First-principles data

formula & symmetry & system & functional & volume [Å³ per atom] & experiment \\
\hline
MgTi2O4 & Fd-3m & - & DFT-r2SCAN & 10.8 & - \\
ordered YP$_{0.8}$Sb$_{0.2}$ & R-3m & under biaxial strain of -3% in the (10-10) plane & PET-OMAD-S (machine-learned potential) & 22.3 & - \\
intermetallic Lu$_{4}$FeZn$_{3}$ & P4/mmm & - & DFT-PBEsol & 19.2 & - \\
ZnSbAs & P3m1 & - & optPBE-vdW & 23.0 & - \\
scheelite-type HfGeO$_{4}$ & - & under biaxial strain of +1.2% in the (110) plane & PET-OMAD-S (machine-learned potential) & 10.4 & unstrained HfGeO4 (I41/a): volume = 10.34 Å³/atom (diffraction) \\
cadmium mercury magnesium selenide (CdHg$_{3}$MgSe$_{5}$) & Imm2 & under an applied pressure of 3 GPa & DFT-PBEsol & 26.8 & - \\
Cu2CdGeS2Te2 & Fmm2 & - & DFT-PBEsol & 23.4 & - \\
intermetallic ZrRh$_{4}$Au$_{4}$ & I4/mmm & - & PET-OMat-S (machine-learned potential) & 16.3 & - \\